{"compound": "SrNb2O6 (strontium metaniobate)", "space_group": "Pbam", "method": "r2SCAN", "volume [Å³/atom]": 13.4, "expt.": "SrNb2O6 (P21/c): volume = 13.18 Å³/atom (diffraction)"}
{"compound": "RuCo2PtAl4", "space_group": "R-3m", "system": "(11-20) surface, 8.3 Å film", "method": "HSE06", "remark": "doubtful: it includes the strain energy of another functional's geometry", "surface energy [J/m2]": 2.17}